Simulation summary

compound	space group	system	functional	remark	magnetic moment per atom [μB per atom]	experiment
orthorhombic Mn2O5Sr2	Pbam	-	SCAN	not the ground state	0.89	-
CuFeI4	Cm	-	LDA	-	0.64	-
tetragonal AlC2Mn6Zn	P4/mmm	-	WC	-	0.92	-
orthorhombic B2FePt3	Fmm2	-	PBE	-	0.43	-
orthorhombic CaEuHg	Pnma	-	PBE+U	-	2.56	-
orthorhombic LuNiSi	Pnma	-	PBE	-	0.00	-
hexagonal manganous sulfide	P63/mmc	with the lattice vectors of MnSe	PBEsol	-	0.00	-
tetragonal O2RuS2Sr2	I4/mmm	+1.5% (110) biaxial strain	WC	-	0.27	-
monoclinic CoGeLi2O4	P2/m	+2% axial strain along [010] at fixed cross-section	PBE	-	0.38	-
tetragonal ordered Sr0.5Ca0.5MnBi2	P4mm	+2.4% strain applied along the [100] axis	PBEsol	not the ground state	0.98	-
rhombohedral Co3Fe3Si2	R3m	-4.5% biaxial (0001) strain at constant perpendicular cell length	LDA	-	1.27	unstrained Fe1.5Co1.5Si (alloy, Fm-3m): saturation moment per atom 1.405 μB (1.8 K, SQUID magnetometry)
cubic CoFeMnSn	F-43m	-1.5% strain applied along the [110] axis	PBEsol	-	1.03	unstrained CoFeMnSn (F-43m): saturation moment per atom 1.025 μB (5 K, SQUID-VSM magnetometry)
RuCoPdNi	Pmmm	-	r²SCAN	-	1.36	-
orthorhombic O4TaV	Cmmm	-1.2% strain applied along the [001] axis	PBE	-	0.33	-
orthorhombic MnNiPdPt	Pmmm	with the lattice vectors of MnCoPdNi	LDA	-	1.04	-
tetragonal Al4AuMn	I422	-	r²SCAN	-	0.43	-
orthorhombic CoFe2Mn	Cmmm	+3% (100) biaxial strain	SCAN	-	2.08	-
orthorhombic C2Fe2Y	Fddd	-	PBE	-	0.00	-
tetragonal Co3Pd3Sb2	P4mm	with the lattice vectors of Co3Ni3Sb2	LDA	-	0.08	-
rhombohedral silver chromium disulfide	R3m	+1.5% strain applied along the [1-100] axis	PBEsol	-	0.75	-
orthorhombic chromium(III) tantalate	Cmmm	-2% (001) biaxial strain	HSE06	-	0.50	-
trigonal C2SiV	P3m1	with the lattice vectors of NbSiC2	PBEsol	-	0.18	-
monoclinic CdMnS2	C2/m	+3% biaxial (001) strain at constant perpendicular cell length	PBE	-	0.00	-
trigonal ordered ReS1.5Te0.5	P3m1	-	r²SCAN	-	0.16	-